| compound | space group | case | theory | remark | result | expt. |
|---|---|---|---|---|---|---|
| tetragonal CaYSe₂ | P4/mmm, no. 123 | - | DFT (LDA) | - | D(E) averaged from about 0.4 eV below to about 0.4 eV above E_F 0.311 states/eV per atom | - |
| monoclinic HfV₂C₂ | C2, no. 5 | - | DFT (r2SCAN) | - | D(E) averaged from about 0.4 eV below to about 0.4 eV above E_F 0.528 states/eV per atom; total energy with respect to the Immm-ordered phase 156.8 meV per atom | - |
| trigonal WV₃S₂Se₆ | P3m1, no. 156 | - | hybrid DFT (HSE06) | - | D(E) averaged from about 0.4 eV below to about 0.4 eV above E_F 0.079 states/eV per atom; spin polarization around the Fermi energy 49.25 %; maximum site-projected spin moment 1.268 μB | - |
| tetragonal TiFe₂In | P4/mmm, no. 123 | up-down-up-down spin configuration | DFT (LDA) | - | D(E) averaged from about 0.4 eV below to about 0.4 eV above E_F 1.245 states/eV per atom; maximum site-projected spin moment 0.392 μB | - |
| Ta2Ni5Pd5 | Pmmm | - | MS2 | - | D(E) averaged from about 0.4 eV below to about 0.4 eV above E_F 0.817 states/eV per atom | - |
| rhombohedral P₁₃C₂ | R3̄m, no. 166 | - | DFT (r2SCAN) | - | D(E) averaged from about 0.4 eV below to about 0.4 eV above E_F 0.375 states/eV per atom | - |
| monoclinic W₂Mo₂NbCrC₆ | Cm, no. 8 | -3.6% biaxial strain parallel to (001), zero out-of-plane strain | optB88-vdW | - | D(E) averaged from about 0.4 eV below to about 0.4 eV above E_F 0.332 states/eV per atom | - |
| orthorhombic In₃AuAl₂Sb₆ | Pmm2, no. 25 | cell parameters taken from In₃GaAl₂Sb₆ | BLYP | - | D(E) averaged from about 0.4 eV below to about 0.4 eV above E_F 0.378 states/eV per atom | - |
| monoclinic La₄AgS₇ | C2/m, no. 12 | +1.2% biaxial strain parallel to (010) | DFT-PBEsol | doubtful: a missing or small moment may come from starting with too little spin, or none | D(E) averaged from about 0.4 eV below to about 0.4 eV above E_F 0.059 states/eV per atom | - |
| rhombohedral Mo₄ReS₆Te₄ | R3m, no. 160 | 2 GPa | r2SCAN+D3(BJ) | - | D(E) averaged from about 0.4 eV below to about 0.4 eV above E_F 0.266 states/eV per atom | - |
| SnTiVN4 | Cmc21 | - | r2SCAN+SOC | - | D(E) averaged from about 0.4 eV below to about 0.4 eV above E_F 0.298 states/eV per atom | - |
| monoclinic Cu₂InSeS₂ | Cc, no. 9 | - | vdW-DF-cx | - | D(E) averaged from about 0.4 eV below to about 0.4 eV above E_F 0.468 states/eV per atom | - |
| orthorhombic Ti₁₂CO₃N₂ | Cmm2, no. 35 | - | hybrid DFT (HSE06) | - | D(E) averaged from about 0.4 eV below to about 0.4 eV above E_F 0.369 states/eV per atom | - |
| trigonal Pt₂PdSe₆ | P3̄1m, no. 162 | P3̄1m chemical order, 67% hetero-pairs | r2SCAN+D3(BJ) | - | D(E) averaged from about 0.4 eV below to about 0.4 eV above E_F 0.267 states/eV per atom | - |
| orthorhombic Mg₅Ag₆Cd | Immm, no. 71 | - | HISS | - | D(E) averaged from about 0.4 eV below to about 0.4 eV above E_F 0.235 states/eV per atom | - |
| Mg4La4BiP3O2 | Amm2 | - | DFT (r2SCAN) | - | D(E) averaged from about 0.4 eV below to about 0.4 eV above E_F 0.451 states/eV per atom; modulus of rigidity (Hill average) 52.82 GPa; Young's modulus (Voigt–Reuss–Hill average) 130.5 GPa; VRH Poisson's ratio 0.235; longitudinal sound speed in the polycrystalline material 5.196 km/s; transverse acoustic velocity v_T in polycrystalline form 3.056 km/s | - |
| trigonal ZrTaC₂ | P3̄m1, no. 164 | - | MS1 | - | D(E) averaged from about 0.4 eV below to about 0.4 eV above E_F 0.240 states/eV per atom | - |
| tetragonal Ni₁₂AlSi₃ | P4/mmm, no. 123 | - | DFT-PBEsol | - | D(E) averaged from about 0.4 eV below to about 0.4 eV above E_F 0.791 states/eV per atom; modulus of rigidity (Hill average) 113.1 GPa; Young's modulus (Voigt–Reuss–Hill average) 291.6 GPa; elastic stiffness constant C11 332.9 GPa; elastic stiffness constant C12 180.1 GPa; elastic stiffness constant C13 179.3 GPa | - |
| hexagonal Nb₅Si₃ | P6₃/mcm, no. 193 | - | DFT-PBEsol | - | D(E) averaged from about 0.4 eV below to about 0.4 eV above E_F 0.695 states/eV per atom | - |
| monoclinic TaVSi₆C₈ | Pm, no. 6 | under uniaxial strain of +3% in the [100] direction | LAK | - | D(E) averaged from about 0.4 eV below to about 0.4 eV above E_F 0.171 states/eV per atom; spin polarization around the Fermi energy 16.12 %; maximum site-projected spin moment 1.047 μB | - |
| monoclinic Ge₄Si₅C₃ | Cm, no. 8 | - | OFR2 | - | D(E) averaged from about 0.4 eV below to about 0.4 eV above E_F 0.280 states/eV per atom | - |
| PuCd3 | Pm-3m | - | PBEsol+SOC | not the ground state | D(E) averaged from about 0.4 eV below to about 0.4 eV above E_F 2.107 states/eV per atom; maximum site-projected spin moment 5.094 μB; maximum on-site orbital magnetic moment (absolute value) 2.919 μB | - |
| Mn2AlB2 MAB phase | Cmmm | spins up-up-down | DFT (r2SCAN) | - | D(E) averaged from about 0.4 eV below to about 0.4 eV above E_F 0.450 states/eV per atom; spin polarization around the Fermi energy 4.40 %; maximum site-projected spin moment 2.213 μB | Mn2AlB2 (Cmmm): ordered moment = 0.71 μB (for Mn, at 1.6 K, by neutron diffraction) |
| orthorhombic CoAu₃In₃Sn | Pmm2, no. 25 | spin-unpolarized | DFT (r2SCAN) | - | D(E) averaged from about 0.4 eV below to about 0.4 eV above E_F 0.545 states/eV per atom | - |